crystal	space group	system	functional	remark	maximum local spin moment [μB]	measured
iron palladium (FePd)	R-3m	(11-20) surface, 6.7 Å thick layer	DFT (PBEsol)	doubtful: differences from other cells or methods may come from unequal k-meshes, smearings or other settings	3.047	-
vanadium(IV) oxide(R)	-	(001) surface, 5.6 Å thick layer	hybrid DFT (HSE06)	-	1.042	-
NiNbO4	P2/c	(010) surface, 10.9 Å film	r2SCAN+rVV10	-	1.575	-
Sr2CoReO6	I4/m	-	BLYP	-	2.316	-
GeSiO4	C2221	neutral Si vacancy, 24-atom cell	DFT (PBE)	doubtful	0.584	-
MnSbSe3	-	sheet	DFT (PBE)	not the ground state	3.137	-
YTiAl<sub>2</sub>O<sub>6</sub>	R3	Pb on the Al site (site 1 of 2), Pb doping level: 12.5%	DFT (r2SCAN)	-	0.819	-
tetragonal LaVO4	I41/amd	Zr substituting for V, 1 in 6	DFT (LDA)	-	0.143	-
CuAl2O4	I41/amd	-	DFT (PBE)	-	0.618	-
Mg<sub>2</sub>Mn<sub>3</sub>O<sub>8</sub>	C2/m	-	DFT (r2SCAN)	-	2.857	-
rhombohedral chromic bromide	-	two-dimensional crystal, 1L	TPSS	-	2.934	-
copper(II) diselenite (CuSe<sub>2</sub>O<sub>5</sub>)	P-1	-	PBEsol+U	-	0.604	CuSe2O5 (monoclinic, C2/c): ordered moment = 0.52 μB (single crystal, for Cu, 6 K, single-crystal neutron diffraction)